How well do first-principles methods describe C18H18Br2O10 (P-1)?

### Volume
| source | value | notes |
|---|---|---|
| r²SCAN+rVV10 | 9.83 Å³/atom | calculated |
| experiment | 10.44 Å³/atom | 120 K, diffraction |